orthorhombic dicobalt nitride (Pnnm, orthorhombic) by DFT-r2SCAN → largest local moment 1.10 Bohr magnetons, μ_0M_s 0.00 T, Fermi-level spin polarization magnitude 0.00 %, energy change from FM to the most stable non-FM ordering -28 meV per magnetic atom
gamma-titanium monoaluminide by DFT-r2SCAN (remark: the magnetic order is undecided) → largest local moment 0.36 Bohr magnetons, μ_0M_s 0.00 T, Fermi-level spin polarization magnitude 0.00 %, energy change from FM to the most stable non-FM ordering -1 meV per magnetic atom
CuV5O12 (C2) by r²SCAN+U → largest local moment 1.43 Bohr magnetons, μ_0M_s 0.10 T, energy change from FM to the most stable non-FM ordering 2 meV per magnetic atom
Co2TiSn (P4/mmm) by DFT-r2SCAN → largest local moment 1.41 Bohr magnetons, μ_0M_s 0.00 T, Fermi-level spin polarization magnitude 0.00 %, energy change from FM to the most stable non-FM ordering -21 meV per magnetic atom; vs expt.: Co2TiSn (Fm-3m): ordered moment 1.03 μB (for Co, Moment per Co); Co2TiSn (Heusler, L2_1, Fm-3m): saturation moment per atom 0.472 μB
cubic Zr4Fe2N (Fd-3m, cubic) by DFT-r2SCAN → largest local moment 2.45 Bohr magnetons, μ_0M_s 0.00 T, Fermi-level spin polarization magnitude 0.00 %, energy change from FM to the most stable non-FM ordering -38 meV per magnetic atom
Fe5Ga3Ge2 (P21) by DFT-r2SCAN → largest local moment 2.37 Bohr magnetons, μ_0M_s 0.88 T, Fermi-level spin polarization magnitude 41 %, energy change from FM to the most stable non-FM ordering 9 meV per magnetic atom
orthorhombic NaV3O7 (Pnma, orthorhombic) by r²SCAN+U → largest local moment 0.67 Bohr magnetons, μ_0M_s 0.00 T, energy change from FM to the most stable non-FM ordering -8 meV per magnetic atom
orthorhombic LiSr2NiN2 (Pmmm, orthorhombic) by DFT-r2SCAN → largest local moment 0.47 Bohr magnetons, μ_0M_s 0.00 T, energy change from FM to the most stable non-FM ordering -31 meV per magnetic atom
rhombohedral Ag8Ta(BC4N4)7(CN)4 (R3, rhombohedral) by DFT-r2SCAN (remark: the magnetic order is undecided) → largest local moment 0.62 Bohr magnetons, μ_0M_s 0.02 T, energy change from FM to the most stable non-FM ordering 0.0 meV per magnetic atom
BaIrO2 (Cmcm) by DFT-r2SCAN (remark: the magnetic order is undecided) → largest local moment 0.15 Bohr magnetons, μ_0M_s 0.00 T, Fermi-level spin polarization magnitude 0.00 %, energy change from FM to the most stable non-FM ordering -1 meV per magnetic atom
rhombohedral barium hypomanganate (R-3m, rhombohedral) by DFT-r2SCAN → largest local moment 1.44 Bohr magnetons, μ_0M_s 0.00 T, energy change from FM to the most stable non-FM ordering -3 meV per magnetic atom
rhombohedral Zn8Ga15TiO32 (R-3m, rhombohedral) by r²SCANh (remark: the magnetic order is undecided) → largest local moment 0.71 Bohr magnetons, μ_0M_s 0.02 T
triclinic Y16CoW7O48 (P1, triclinic) by DFT-r2SCAN (remark: the magnetic order is undecided) → largest local moment 1.54 Bohr magnetons, μ_0M_s 0.04 T, energy change from FM to the most stable non-FM ordering 0.0 meV per magnetic atom
orthorhombic Ba2La4CuPtO10 (Cmmm, orthorhombic) by r²SCAN+U (remark: the magnetic order is undecided) → largest local moment 0.63 Bohr magnetons, μ_0M_s 0.04 T, energy change from FM to the most stable non-FM ordering 0.0 meV per magnetic atom
hexagonal ZrMn6Ge6 (P6/mmm, hexagonal) by DFT-r2SCAN → largest local moment 2.44 Bohr magnetons, μ_0M_s 0.00 T, Fermi-level spin polarization magnitude 0.00 %, energy change from FM to the most stable non-FM ordering -11 meV per magnetic atom; vs expt.: ordered moment 2.15 μB (for Mn, 2 K, neutron powder diffraction)
rhombohedral La2Mn6CrRh7O24 (R-3, rhombohedral) by DFT-HSE06 (remark: the magnetic order is undecided) → largest local moment 3.32 Bohr magnetons, μ_0M_s 0.08 T, energy change from FM to the most stable non-FM ordering -9 meV per magnetic atom